Simulation summary

| formula | symmetry | system | functional | remark | result | measured |
|---|---|---|---|---|---|---|
| CdZnSn2O6 | R3, No. 146 | indium dopant on a tin site (InSn) (site 1 of 2), site fraction 1/8 | DFT-PBEsol | doubtful | net spin magnetization integrated over the cell 0.996 μ_B | - |
| gamma-MoC | P-6m2, No. 187 | iron dopant on a molybdenum site (FeMo), 5.56% Fe doping | DFT-PBEsol | - | a-axis length 2.883 Å; cell parameter along the c axis 2.794 Å; average of the 6 shortest interatomic distances from the doping site 2.138 Å; volumetric strain based on volume per atom -1.189 % | - |
| (11-20)-oriented InGaAsSb surface | P3m1, No. 156 | 8.7 Å thick | DFT-PBE | - | average nearest-neighbor distance ⟨d_NN⟩ 2.596 Å; z_max − z_min of the slab's atomic positions 7.685 Å; shortest interatomic distance 2.478 Å | - |
| In2CTe | R3m, No. 160 | neutral antisite indium on the tellurium sublattice (InTe), biaxial ε_∥ = -1%, (0001) plane in the ordered lattice's basis, cell size 28 atoms | DFT-PBE | - | calculated HOMO-LUMO energy gap ΔE_HL 0.000 eV | - |
| HfSiS | P4/nmm, No. 129 | biaxially strained by -1% in the (001) plane | DFT-PBEsol | - | a-axis length 3.468 Å; cell parameter along the c axis 7.986 Å | unstrained HfSiS (tetragonal PbFCl type, P4/nmm): a = 3.52, c = 8 Å |
| GeSSe | P3m1, No. 156 | 2D sheet, 4L | DFT-HSE06 | doubtful: the step to a band edge, which was taken from another method's bands, may not hold here | ionization potential (IP) 6.44 eV | - |
| Hf2VRh | P4/mmm | (110) surface, 6.8 Å film | DFT-PBEsol | - | E_surf 2.26 J/m2 | - |
| Ga5AlSb6 | P2, No. 3 | neutral antisite aluminum on the antimony sublattice (AlSb) (next to 1 Al and 3 Ga), 24-atom simulation cell | DFT-PBEsol | - | avg. 1NN radial relaxation around the defect (+ outward, − inward) -0.099 Å; displacement d_max of the most displaced host atom 0.121 Å | - |
| HfZrZn2 | P4mm | (110) surface, 4.3 Å film | DFT-PBE | - | average DOS within approximately ±0.2 eV of the Fermi level 1.241 states/eV per atom | - |
| NbW2Si6 | Fmmm, No. 69 | - | PET-OMAD-S (machine-learned potential) | - | bulk modulus 196 GPa | - |
| (010)-oriented Mg2Zn3Te5 surface | R3m, No. 160 | 6.6 Å thick | PBE+U | - | EA 3.42 eV | - |
| CdZn2Te3 | I-4m2 | (100) surface, 6.6 Å film | DFT-PBEsol | - | EA 3.73 eV | - |